Calculated properties

LiSnCl3 (lithium tin trichloride) (#161), neutral Li antisite on the Sn site, 30 atoms/cell by HSE06@PBE (remark: doubtful) → calculated width of the largest electronic gap close to EF 2.678 eV, calculated E_LUMO − E_HOMO 0.898 eV, net μ_spin per cell 0.998 μ_B, max. atomic spin moment ms 0.233 μ_B
GeSi2N4 (#74), substitutional Bi impurity at the Ge site, 1-in-4 replacement by r²SCAN → calculated width of the largest electronic gap close to EF 0.895 eV, calculated E_LUMO − E_HOMO 0.000 eV
SnTi2Pb3O9 (#6) by GGA-PBE → calculated width of the largest electronic gap close to EF 2.036 eV, calculated E_LUMO − E_HOMO 2.036 eV
NbTaY2O8 (#5), neutral Nb monovacancy, 48 atoms/cell by r²SCAN → calculated width of the largest electronic gap close to EF 2.269 eV, calculated E_LUMO − E_HOMO 1.418 eV
ZnCd2MgSe4 (#160), substitutional As impurity at the Se site (next to 3 Cd and 1 Mg), x_As = 25% by HSE (remark: doubtful) → calculated width of the largest electronic gap close to EF 0.523 eV, net μ_spin per cell 0.000 μ_B, max. atomic spin moment ms 0.000 μ_B
Mo3S4Te2, sheet by HSE → calculated width of the largest electronic gap close to EF 2.181 eV, calculated E_LUMO − E_HOMO 2.181 eV
In2SeS, neutral S antisite on the Se site in a sheet, 36 atoms/cell by HSE03 → calculated width of the largest electronic gap close to EF 2.426 eV, calculated E_LUMO − E_HOMO 2.426 eV
α-tellurium dioxide, neutral O self-interstitial, 24 atoms/cell by B3LYP → calculated width of the largest electronic gap close to EF 3.544 eV, calculated E_LUMO − E_HOMO 3.544 eV; vs experiment: undoped TeO2 (α, P41212): optical gap 3.75 eV
MoWS4 (#187) by HSE → calculated width of the largest electronic gap close to EF 1.452 eV, calculated E_LUMO − E_HOMO 1.452 eV; vs experiment: MoWS4 (alloy, P63/mmc): band gap 1.4 eV (photoluminescence at ambient conditions)
LiNbO3-type ScFeO3 (R3c) by GGA-PBEsol → calculated width of the largest electronic gap close to EF 1.245 eV, calculated E_LUMO − E_HOMO 1.245 eV
Cd4Se3S (#215), substitutional Te impurity at the S site, 1-in-4 replacement by HSE06@PBE → calculated width of the largest electronic gap close to EF 1.289 eV, calculated E_LUMO − E_HOMO 1.289 eV
pyrochlore lanthanum zirconate by GGA-PBE → calculated width of the largest electronic gap close to EF 3.968 eV, calculated E_LUMO − E_HOMO 3.968 eV
rutile hafnia (#136) by HSE06@PBE → calculated width of the largest electronic gap close to EF 5.730 eV, calculated E_LUMO − E_HOMO 5.730 eV; vs experiment: HfO2 (monoclinic, P21/c): band gap 5.7 eV
Ti2ZrHfO8 (#6) by PBE0 → calculated width of the largest electronic gap close to EF 5.150 eV, calculated E_LUMO − E_HOMO 5.150 eV
Al3GaMg2O8 (#166) by HSE03 → calculated width of the largest electronic gap close to EF 6.116 eV, calculated E_LUMO − E_HOMO 6.116 eV
Sn3S5Se (P3m1), P substituting for Se, 1 in 4 by HSE → calculated width of the largest electronic gap close to EF 0.667 eV, calculated E_LUMO − E_HOMO 0.000 eV, net μ_spin per cell 1 μ_B, max. atomic spin moment ms 0.227 μ_B
InGaAlSb3 (Cm) by HSE → calculated width of the largest electronic gap close to EF 1.063 eV, calculated E_LUMO − E_HOMO 1.063 eV
WSSe (#187) by HSEsol → calculated width of the largest electronic gap close to EF 0.674 eV, calculated E_LUMO − E_HOMO 0.674 eV; vs experiment: WSSe (P3m1): optical gap 1.89 eV (film, 1 layer, 4 K, reflectance contrast and photoluminescence)
HgNa4P2 (#166) by r²SCAN → calculated width of the largest electronic gap close to EF 1.247 eV, calculated E_LUMO − E_HOMO 1.247 eV
GaIn3Cu4O8 (#164) by WC → calculated width of the largest electronic gap close to EF 0.350 eV, calculated E_LUMO − E_HOMO 0.350 eV
Li2MnO2 (P-3m1) by HSE03 → calculated width of the largest electronic gap close to EF 3.645 eV, calculated E_LUMO − E_HOMO 3.645 eV, max. atomic spin moment ms 4.537 μ_B
Ge3SiO8 (#71) by WC → calculated width of the largest electronic gap close to EF 1.632 eV, calculated E_LUMO − E_HOMO 1.632 eV
AgCsO (#139), substitutional Pb impurity at the Ag site, x_Pb = 25% by r²SCAN → calculated width of the largest electronic gap close to EF 1.158 eV, calculated E_LUMO − E_HOMO 0.668 eV
RbAsF6 (rubidium hexafluoroarsenate) (#148), neutral F monovacancy, 24 atoms/cell by r²SCAN → calculated width of the largest electronic gap close to EF 2.774 eV, calculated E_LUMO − E_HOMO 1.637 eV